Calculated properties

G0W0 from r2SCAN gives AgCd2InSe4 (space group I-42m) (start: r²SCAN, carriers: both) a m_h* (G0W0, heaviest direction) of 0.83 m_e, an assured hole DOS mass m_dh from single-shot GW of 0.68 m_e, a hole complexity factor (G0W0) of 0.9 and an assured hole complexity factor (G0W0) of 0.9.
r²SCAN predicts that Pr5Si3 (space group I4/mcm) has a shear modulus of 32 GPa and a Young's modulus of 81 GPa.
r²SCAN predicts that La2Zn2O5 (space group Pnma) has a bulk modulus B_0 of 124 GPa.
HSE gives BaSnO3 (space group C2/c) a calculated minimum direct band gap of 3.91 eV. In experiments on BaSnO3 (cubic perovskite, Pm-3m), the smallest direct gap is 3.1 eV (single crystal, optical transmission).
r2SCAN+rVV10 gives Li2ZnGeTeS3 (space group P1) an average volume per atom of 21.8 Å^3/atom.
r2SCAN+rVV10 gives ordered Mg0.2Zn0.8Te (space group I-4) an average volume per atom of 29.2 Å^3/atom.
r²SCAN predicts that Au7Sn2 (space group R-3m) has a magnetic moment of 0.00 Bohr magnetons per atom.
r2SCAN+U gives IrVO5 (space group C2/c) an E_f of -1.54 eV per atom.
the study of doping limits (r2SCAN+rVV10, against HSE06's band edges) gives KYTe2 (space group R-3m) an E_pin(p-type) − E_VBM of -0.35 eV and an n-type doping limit (E_CBM − E_F) of -0.76 eV.
r²SCAN gives Hf3GaC2 (space group P63/mmc) a bulk modulus B_0 of 170 GPa.
r²SCAN gives Tl2Ag2GeTe4 (space group Fmm2) a magnetic moment of 0.00 Bohr magnetons per atom.
r2SCAN, for its lowest face gives NbO (space group Pm-3m) a specific surface energy of 1.67 J m⁻² and a Φ of 3.13 eV.
r2SCAN+D4 gives TaWSe4 (space group P-6m2) (remark: the magnetic order is undecided) a magnetic moment of 0.12 Bohr magnetons per atom.
r2SCAN+rVV10 predicts that Ba3Pd2Bi3 (space group Cmcm) has a magnetic moment of 0.00 Bohr magnetons per atom.
r²SCAN gives La6MoO12 (space group R-3) an ε_STH − ε_VBM of 1.92 eV, a hole self-trapping energy of 0.69 eV and a depth of the self-trapped hole level on O of 1.92 eV.
r²SCAN predicts that Tm2S3 (space group P21/m) has a shear modulus of 36 GPa and a Young's modulus of 95 GPa.
r²SCAN gives the (01-1) facet of Zn15PbGe16As8P24 (space group P1) (remark: may be polar) a surface energy per unit area of 0.84 J m⁻².
a learned potential, on slabs that it relaxed and DFT didn't predicts that Nb9VO25 (space group I-4) has an area-weighted surface energy of the Wulff shape (MLIP-relaxed slabs, no DFT relaxation) of 1.14 J m⁻², a percentage area of the dominant form in the equilibrium habit, from slabs optimised with a machine-learned interatomic potential and not DFT of 33 %, a flatness of the Wulff construction from slabs optimized with a machine-learned interatomic potential and not with DFT of 1.14, a Wulff shape elongation (MLIP-relaxed slabs, no DFT relaxation) of 1 and an equilibrium morphology sphericity (slabs optimised by ML potential, not by DFT) of 0.92.
r²SCAN gives the (041) facet of Ca2Pt4Zn3 (space group Cmce) a surface energy per unit area of 1.19 J m⁻².
r2SCAN+rVV10 predicts that Y3Pd2Ag3 (space group P-62m) has an E_f of -0.56 eV per atom.
HSE06, as a correction to r2SCAN+rVV10 gives the (011) surface of Tb2TeS2 (space group Immm) (remark: 4f levels left out) a HSE06 E_vac − E_VBM at the most stable surface of 6.04 eV and a depth of the HSE06 conduction band minimum below the vacuum level of 3.55 eV.
r²SCAN gives Cu2GeS3 (space group Imm2) a density ρ of 4.47 g cm⁻³, an energy relative to competing phases of 11 meV/atom, a cohesion energy of 3.83 eV per atom and a D(E_F) of 0.04 per eV per atom. As measured, Cu2GeS3 (tetragonal) has a density of 4.46 g/cm³ (experimental, not X-ray).
r²SCAN gives the (201) facet of α-Nb2C (space group Pnma) a surface energy per unit area of 2.88 J m⁻².
r²SCAN gives the (0001) facet of Mo2AlGe3 (space group P3212) an electron work function of 4.25 eV.
an optimally tuned hybrid (PBE-based, with a spin-orbit correction) predicts that BaS2 (space group C2/c) has an offset of the lowest direct gap above the band gap, calculated with the optimally tuned hybrid of 0.02 eV.
r²SCAN predicts that the (100) facet of CaNi4Ga8 (space group I4/mmm) (NSP calculation) has a surface energy per unit area of 0.99 J m⁻².
r2SCAN, against HSE06's band edges gives the P interstitial in 10H-SiC (space group P3m1) a donor ionisation energy (E_C − E_D) of 0.77 eV and an ionization energy of the deepest defect level, measured from the nearer band edge of 1.08 eV.
HSE gives ZnAlPSe (space group R3m) a calculated minimum direct band gap of 3.07 eV, a calculated E_gap with SO coupling of 2.85 eV, a density ρ of 3.88 g cm⁻³ and an energy relative to competing phases of 18 meV/atom.
r²SCAN gives NaCl-type ScSe an E_f of -1.80 eV per atom.
r²SCAN predicts that the (10-12) surface of Y5Si3 (space group P63/mcm) has a surface energy per unit area of 1.18 J m⁻².
r2SCAN+rVV10 gives the (0001) surface of HfNb2C2 (space group R-3m) a surface energy per unit area of 2.92 J m⁻².
r²SCAN gives LiSrAl3N4 (space group P-1) an E_f of -1.37 eV per atom.